DFT results

PBEsol run on Li3PO4 (I-42m) (remark: doubtful) finished: hole mass (harmonic mean over directions) = 6.821 m_e
r2SCAN run on cubic BAs (F-43m) finished: formation energy = -0.11 eV/atom
r2SCAN+D3(BJ) run on orthorhombic benzene (C6H6) finished: lattice constant a = 6.605 Å, lattice constant b = 7.310 Å, lattice constant c = 9.207 Å, density = 1.167 g/cm³, mean distance to the nearest neighbour = 1.083 Å, shortest distance from H to its first shell of neighbours = 1.082 Å [lab value: a = 6.914, b = 7.476, c = 9.563 Å (150 K, X-ray diffraction, on the paper's own axes)]
r2SCAN run on ScRh4Ga3 (R-3m) finished: bulk modulus = 195 GPa
BEEF-vdW run on NbCoCu4 (F-43m, no. 216), +1.5% biaxial strain in the (001) plane finished: energy relative to the unstrained cell = 4.621 meV/atom, mean in-plane stress, positive in tension = 3.911 GPa
PBEsol run on Pb2Cd4Se3Te3 (Cm), at 1.5 GPa finished: electron effective mass = 0.31 m_e
rVV10 run on C3H20N4O10 (Fmm2, no. 42), at 2 GPa finished: electron effective mass = 0.63 m_e
PBEsol+SOC run on HoFe3Zn2 (P6/mmm) finished: magnetic moment = 1.48 μB/atom
EAM (force field) run on AuCu5 (Pmmn), +1.5% uniaxial strain along [001] finished: energy relative to the unstrained cell = 1.149 meV/atom, uniaxial stress, positive in tension = 1.868 GPa
PBEsol run on vanadium(II) sulfide (P6_3mc, no. 186), spins parallel finished: lattice constant a = 3.733 Å, lattice constant c = 6.200 Å, density = 3.684 g/cm³, mean distance to the nearest neighbour = 2.294 Å [lab value: VS (phase not stated): density = 4.89 g/cm³]
PBEsol run on CoPt (R-3m), at 10 GPa finished: computed band gap = 0.00 eV [lab value: CoPt (P4/mmm) at ambient pressure: band gap = 0 eV (metallic, no gap)]
LDA run on LaYRh2In4 (C2/m, no. 12) finished: density of states within about 0.4 eV of the Fermi level = 0.514 states/eV per atom
r2SCAN run on LaCuS2 (P63/mmc) finished: onset of strong absorption (10 per μm) = 2.881 eV, reflectance at 589 nm = 18.81 %, refractive index at 589 nm = 2.532, extinction coefficient at 589 nm = 0.000, refractive index at 193 nm = 2.038, extinction coefficient at 193 nm = 1.577
r2SCAN run on MgY2GaO (P4/mmm, no. 123) finished: computed band gap = 0.00 eV
PET-OMat-S (machine-learned potential) run on Ba3NiO4 (R-3c, no. 167), +2% uniaxial strain along [0001] finished: volume = 19.4 Å³/atom
HSE06 run on In2CS (I-42d, no. 122) finished: electron effective mass = 0.11 m_e